DFT results

Formula & Symmetry & Case & Theory & Remark & Result & lab value \\
\hline
ordered In0.4Al0.6Sb(100) slab & Imm2, No. 44 & d_slab = 8.9 Å & r²SCAN+rVV10 & - & ionisation energy 5.0 eV & - \\
barium copper oxide (Ba2Cu2O3) & C2/m, No. 12 & (100) surface, d_slab = 12.9 Å & r²SCAN+D4 & - & specific surface energy 0.6 J m-2 & - \\
LaCoGa6 & P4/mmm & Ge substituting for Ga (next to 2 Co and 3 Ga), 1 in 24 & r2SCAN & - & cell parameter a 4.232 Å; length of lattice vector c 7.993 Å; average distance from the dopant site to its 5 nearest neighbors 2.525 Å; volumetric strain based on volume per atom -0.003 % & - \\
AlIn2PAs2(100) slab & I-4m2, No. 119 & d_slab = 4.2 Å & HSE06 & - & computed Eg (direct) 2.388 eV & - \\
molybdenum rhenium selenide (MoReSe4) & Cm, No. 8 & 2D slab, 2L & r2SCAN & doubtful: the average over energy may be far from the value at the Fermi level itself, and can even change the other way & N(E) within ~0.2 eV of EF 0.474 states/eV per atom & - \\
GaY6As2Se3 & C2/m, No. 12 & neutral gallium self-interstitial (Ga_i), 36-atom cell, chemical potentials of the pure elements & r²SCAN+SOC & doubtful: it includes the strain energy of another functional's geometry & ΔEf 1.9 eV & - \\
tantalum tungsten vanadium sulfide (Ta2WVS8) & P3m1, No. 156 & neutral sulfur vacancy defect (Va_S) (site 5 of 8), 36-atom supercell & PBEsol+DMFT & - & maximum PM-phase persistent d-shell moment 0.792 μ_B; largest unscreened (instantaneous) d-shell local moment 1.939 μ_B & - \\
Sc6O5 & C2/m & (010) surface, 9.4 Å film & PBEsol & - & N(E) within ~0.2 eV of EF 0.606 states/eV per atom & - \\
Cs2SbOF5(100) slab & I4mm, No. 107 & d_slab = 9.5 Å & HISS & doubtful: it includes the strain energy of another functional's geometry & specific surface energy 0.1 J m-2 & - \\
HfZr2TiO8 & C2/m & neutral O vacancy (next to 1 Hf, 1 Ti and 1 Zr), 36-atom cell & HSE06 & - & average outward relaxation of the first-neighbor shell around the defect 0.041 Å; maximum host-atom displacement 0.129 Å & - \\
α-SnSe & Pnma, No. 62 & 2D slab, 1 layer thick & MS2 & - & computed Eg (direct) 1.322 eV & bulk SnSe (orthorhombic (GeS-type, Pnma)): smallest direct gap = 1.07 eV (single crystal, 20 K, photoreflectance) \\
Sc2CrF8 & C2/m & - & PBEsol+U & - & highest spin magnetic moment among all atomic sites 3.746 μ_B & - \\
TiGe3O8 & P2/m, No. 10 & - & r2SCAN & - & cell parameter a 4.466 Å; b-axis lattice constant 2.883 Å; length of lattice vector c 8.940 Å & - \\
Sc6PtBi2 intermetallic & P31m, No. 157 & neutral platinum antisite on the bismuth site (Pt_Bi), 27-atom cell, chemical potentials of the pure elements & PET-OMAD-S (machine-learned potential) & - & ΔEf -0.2 eV & - \\
Zr2CrIr2CuAl2 & P-4m2 & - & PBEsol & - & N(E) within ~0.4 eV of EF 0.503 states/eV per atom; spin polarisation near the Fermi level -35.02 %; highest spin magnetic moment among all atomic sites 1.779 μ_B & - \\
EuMg2H6 & P4/mmm & Co substituting for Mg, 1 in 8 & r²SCAN+SOC & - & computed gap between the highest occupied and lowest unoccupied levels 0.000 eV & - \\
Rh2Pd13 intermetallic & P-1, No. 2 & (100) surface, d_slab = 9.0 Å & SevenNet-l3i5 (machine-learned potential) & - & specific surface energy 1.2 J m-2 & - \\
HfPdAgAl intermetallic & F-43m, No. 216 & tin on the aluminum site (Sn_Al), 1 in every 8 substituted & r2SCAN & - & substitution energy E_sub 0.4 eV & - \\
FeCoNi3 & I4mm & - & LDA & - & total magnetic moment per atom 1.2 μB per atom & - \\
Au4FBr3 & Cmm2, No. 35 & platinum on the gold site (Pt_Au) (next to 2 Br), 1 in every 16 substituted & rVV10 & doubtful & M_tot per cell 0.242 μ_B; highest spin magnetic moment among all atomic sites 0.083 μ_B & - \\
BaMg3Ga2 intermetallic & C2/m, No. 12 & (110) surface, d_slab = 8.8 Å & HSE06 & - & computed band-gap energy 0.0 eV & - \\
ZrPd2In intermetallic & P4/mmm, No. 123 & (110) surface, d_slab = 4.8 Å & PBEsol+DMFT & - & maximum PM-phase persistent d-shell moment 0.021 μ_B; largest unscreened (instantaneous) d-shell local moment 0.777 μ_B; mass enhancement factor 1.011 & - \\
Zn2Hg2S3Te & Pm, No. 6 & antimony on the sulfur site (Sb_S) (site 3 of 6), 1 in every 12 substituted & HSE06 & - & computed max. energy gap near EF 0.222 eV; computed gap between the highest occupied and lowest unoccupied levels 0.000 eV & - \\
Y2HfGa2 & P4/mbm & (100) surface, 7.3 Å film & HSE12s & - & computed band-gap energy 0.0 eV & - \\